At the r2SCAN+SOC level, vanadium diarsenide in #139 shows an average DOS within approximately ±0.2 eV of the Fermi level of 0.620 states/eV per atom.
According to GGA-PBEsol, ordered Ga2S0.5Se2.5 in #12 has an average DOS within approximately ±0.2 eV of the Fermi level of 0.232 states/eV per atom.
At the r²SCAN level, intermetallic NbAu in #123 shows an average DOS within approximately ±0.2 eV of the Fermi level of 0.751 states/eV per atom, a mean magnitude of the group velocity on the Fermi surface of 5.702 10⁵ m/s, a polycrystalline shear modulus in the Voigt-Reuss-Hill approximation of 69.07 GPa, an aggregate Young's modulus Y (VRH) of 185.0 GPa, an elastic stiffness c11 of 264.7 GPa and an elastic stiffness c12 of 128.8 GPa.
According to LDA, SrRh2O6 in P-31m has an average DOS within approximately ±0.2 eV of the Fermi level of 0.949 states/eV per atom and a maximum local spin moment of 0.000 μ_B.
According to WC, intermetallic Y2NiZn in #123 has an average DOS within approximately ±0.2 eV of the Fermi level of 0.615 states/eV per atom, a mean magnitude of the group velocity on the Fermi surface of 4.303 10⁵ m/s, a polycrystalline shear modulus in the Voigt-Reuss-Hill approximation of 35.33 GPa, an aggregate Young's modulus Y (VRH) of 92.44 GPa, an elastic stiffness c11 of 129.9 GPa and an elastic stiffness c12 of 58.14 GPa.
In the lab, FePt3 (Pm-3m) shows an ordered moment of 3.3 μB (for Fe, neutron diffraction). At the r²SCAN level, FePt3 in I4/mmm shows an average DOS within approximately ±0.2 eV of the Fermi level of 0.815 states/eV per atom, a mean magnitude of the group velocity on the Fermi surface of 3.293 10⁵ m/s, a spin polarisation in the vicinity of the Fermi level of -20.22 %, a maximum local spin moment of 3.487 μ_B and a μ_orb of the most magnetic element of 0.091 μ_B.
At the SG4 level, intermetallic LuHfIn in #129 shows an average DOS within approximately ±0.2 eV of the Fermi level of 0.843 states/eV per atom.
According to WC, BaAgIn6 in P4/mmm has an average DOS within approximately ±0.2 eV of the Fermi level of 0.279 states/eV per atom.
According to r2SCAN+rVV10, titanium cobalt palladium germanide (Ti3CoPd2Ge3) in #38 (+1% (001) biaxial strain) has an average DOS within approximately ±0.2 eV of the Fermi level of 0.754 states/eV per atom.
At the r²SCAN level, Nb2V3Mo in R-3m (-3% biaxial strain in the (0001) plane, other dimensions held) (remark: doubtful: the average over energy may be far from the value at the Fermi level itself, and can even change the other way) shows an average DOS within approximately ±0.2 eV of the Fermi level of 0.652 states/eV per atom.
According to r2SCAN+D3(BJ), Hf2VS2Se4 in #8 has an average DOS within approximately ±0.2 eV of the Fermi level of 0.365 states/eV per atom, a spin polarisation in the vicinity of the Fermi level of 67.04 % and a maximum local spin moment of 1.371 μ_B.
At the GGA-PBEsol level, hafnium germanide (Hf2Ge) in #140 (+3% [110] uniaxial strain) shows an average DOS within approximately ±0.2 eV of the Fermi level of 0.419 states/eV per atom and an applied uniaxial stress (σ > 0 for tension) of 5.972 GPa.
At the r²SCAN level, Ru4Cu3Al3 in Cm (+1.6% biaxial strain in the (001) plane) shows an average DOS within approximately ±0.2 eV of the Fermi level of 0.851 states/eV per atom, an energy difference ΔE with respect to the unstrained lattice of 3.981 meV per atom and a half-trace of the in-plane stress tensor (compression negative) of 3.240 GPa.
At the GGA-PBEsol level, copper tin telluride (Cu2SnTe3) in #44 (+1.5% (010) biaxial strain) shows an average DOS within approximately ±0.2 eV of the Fermi level of 0.161 states/eV per atom, an energy difference ΔE with respect to the unstrained lattice of 3.725 meV per atom and a half-trace of the in-plane stress tensor (compression negative) of 1.392 GPa.
At the GGA-PBEsol level, vanadium selenide (V5Se4) in #87 (constrained to the Ta5Se4 lattice) shows an average DOS within approximately ±0.2 eV of the Fermi level of 0.925 states/eV per atom, an elastic stiffness c11 of 37.14 GPa, an elastic stiffness c12 of -28.66 GPa, an elastic stiffness c13 of -40.75 GPa, an elastic stiffness c33 of 60.68 GPa and an elastic stiffness c44 of 51.21 GPa.
According to PBEsol+SOC, face-centered cubic iridium (+1.5% shear deformation between [110] and [001]) has an average DOS within approximately ±0.2 eV of the Fermi level of 0.926 states/eV per atom, a mean magnitude of the group velocity on the Fermi surface of 7.343 10⁵ m/s, an energy difference ΔE with respect to the unstrained lattice of 2.870 meV per atom and a σ_shear of 4.318 GPa.
According to WC, zirconium silver sulfide (ZrAg3S4) in #215 has an average DOS within approximately ±0.2 eV of the Fermi level of 0.845 states/eV per atom.
According to SCAN, molybdenum antimonide (Mo3Sb) in #223 (+3% biaxial strain in (001), no Poisson relaxation) has an average DOS within approximately ±0.2 eV of the Fermi level of 0.692 states/eV per atom.
According to r2SCAN+D3(BJ), Hf2TaS5Te in #156 has an average DOS within approximately ±0.2 eV of the Fermi level of 0.346 states/eV per atom.
At the r²SCAN level, PtCuAl in Imma shows an average DOS within approximately ±0.2 eV of the Fermi level of 0.357 states/eV per atom.
At the rMS-RPBEl level, Y2BiC2 in I4/mmm shows an average DOS within approximately ±0.2 eV of the Fermi level of 0.299 states/eV per atom.
Experimentally, Cr2Te3 (P-31c) has an ordered moment of 2.1 μB (for Cr, neutron diffraction). According to HSE06, dichromium tritelluride in #148 has an average DOS within approximately ±0.2 eV of the Fermi level of 0.163 states/eV per atom, a spin polarisation in the vicinity of the Fermi level of 76.33 % and a maximum local spin moment of 3.449 μ_B.
At the rev-vdW-DF2 level, Hf2VS4Se2 in #8 shows an average DOS within approximately ±0.2 eV of the Fermi level of 0.485 states/eV per atom, a spin polarisation in the vicinity of the Fermi level of 85.53 % and a maximum local spin moment of 1.075 μ_B.
At the r²SCAN level, intermetallic Zr6MnSn2 in #189 (external pressure of 6 GPa) shows an average DOS within approximately ±0.2 eV of the Fermi level of 1.006 states/eV per atom.